Simulation summary

HfSnO4 (space group P-4m2), at 5 GPa | HSE06 | computed bandgap energy 3.44 eV
ordered PbTe0.5S0.5 (space group P4/mmm) | MS2 (remark: doubtful: it includes the strain energy of another functional's geometry) | formation enthalpy -0.36 eV/atom
CuLaOSe (space group P4/nmm), -0.5% biaxial strain in the (110) plane | r2SCAN+D3(BJ) | electron effective mass 0.55 mₑ
N8Si3Zr3 (space group R3), -2.4% biaxial strain in the (0001) plane | PBEsol | average volume per atom 11.2 Å^3/atom
Sn3C2Ge (space group Imm2) | PBEsol | formation enthalpy 0.66 eV/atom
AsMg3P (space group Cmme) | r2SCAN | average volume per atom 22.3 Å^3/atom
KSrVO4 (space group Pnma), -3% biaxial strain in the (100) plane | rSCAN (remark: doubtful) | electron effective mass 4.65 mₑ
HfTiSiGe (space group Pm) | LDA | computed bandgap energy 0.00 eV
NbTi3Si2Ge2 (space group Pm) | PET-MAD-S 1.6 (machine-learned potential) | formation enthalpy -0.47 eV/atom
MoN2Ti (space group P-6) | PET-OMat-S (machine-learned potential) (remark: without LO-TO splitting) | top zone-centre optical mode 663 cm-1
CoF2 (space group P42/mnm), -3% biaxial strain in the (001) plane | PET-OMat-S (machine-learned potential) | strain energy 9.690 meV per atom | average in-plane stress (tensile positive) -4.419 GPa
MoN3Zr2 (space group P-3m1), -1% biaxial strain in the (0001) plane | PET-OMAD-S (machine-learned potential) | average volume per atom 11.0 Å^3/atom
Ca2Sc2CAs2 (space group P-6m2), +1.2% uniaxial strain along [0001] | PBEsol | lowest zone-centre optic mode frequency (negative when imaginary) 76.79 cm-1
Ga3ScO6 (space group R32) | PBEsol | calculated density 5.697 g/cm³ | average nearest-neighbor distance ⟨dNN⟩ 1.949 Å | a-axis length 5.080 Å | lattice constant c 27.39 Å
BeGeCTe (space group I212121) | PET-MAD-S 1.6 (machine-learned potential) | formation enthalpy 0.38 eV/atom
B4LaO12Sc3 (space group R32), on the lattice of LaFe3B4O12 | HSEsol | computed minimum direct band gap 6.804 eV
SrSnO3 (space group Imma) | PBEsol+D3(BJ) | average volume per atom 13.0 Å^3/atom; vs observed: SrSnO3 (Pnma): volume = 13.13 Å³/atom (diffraction)
Si4Ti3V (space group Pmmm) | r2SCAN+rVV10 | average volume per atom 13.9 Å^3/atom
calcite-type CFeO3, +6.75% shear strain between [1-100] and [0001] | MACE-MPA-0 (machine-learned potential) | strain energy 3.555 meV per atom | tangential stress 1.723 GPa
Pb2SSe (space group R3m) | PW91 | computed bandgap energy 0.83 eV; vs observed: PbS0.5Se0.5 (alloy, Fm-3m): band gap = 0.33 eV (300 K)
NiO2Pt (space group R-3m) | LDA (remark: not the ground state; doubtful: the smearing may have much effect on the result) | electronic DOS in a window of about ±0.2 eV centered on the Fermi energy 0.708 states/eV per atom | mean Fermi velocity ⟨vF⟩ 3.128 10⁵ m/s | spin polarization ratio near the Fermi energy 12.22 % | largest local magnetic moment (spin contribution) 0.340 μB
rock-salt TiN (space group Fm-3m), +1% uniaxial strain along [110], other dimensions held | r2SCAN | electronic DOS in a window of about ±0.2 eV centered on the Fermi energy 0.420 states/eV per atom | mean Fermi velocity ⟨vF⟩ 7.102 10⁵ m/s | strain energy 1.427 meV per atom | uniaxial stress (tension positive) 5.346 GPa
AlIn3N6Y2 (space group Amm2) | r2SCAN (remark: doubtful) | direction-averaged hole mass mh (harmonic mean) 0.660 mₑ
Ti2Si3C3Sn2 (space group R3m) | TPSS (remark: doubtful: it includes the strain energy of another functional's geometry) | formation enthalpy 0.19 eV/atom
Br3CuRb4Sb (space group P-6m2) | RPBE | computed bandgap energy 0.00 eV
Ag3In3SnSb (space group Pm), -1.2% biaxial strain in the (010) plane | LDA | computed bandgap energy 0.00 eV
ordered AlP0.25As0.75 (space group Amm2) | PET-MAD-S 1.6 (machine-learned potential) (remark: without LO-TO splitting) | top zone-centre optical mode 395 cm-1
AlBP2 (space group P3m1), on the lattice of GaBP2 | HSE06 | computed bandgap energy 1.25 eV
GaIn3S2Se2 (space group P3m1) | PET-OMat-S+D3(BJ) (machine-learned potential) | formation enthalpy -0.55 eV/atom
ordered Mo0.5W0.5O3 (space group P4mm), +0.75% biaxial strain in the (001) plane | r2SCAN | average in-plane stress (tensile positive) 3.304 GPa
AlAsInSb (space group Pmm2) | PBE (remark: doubtful: the gap is so narrow that the bands may be crossed or inverted) | computed bandgap energy 0.04 eV
stannite-type Cu2GeTe4Zn, +1.6% biaxial strain in the (001) plane | PBE+D3(BJ) | computed bandgap energy 0.00 eV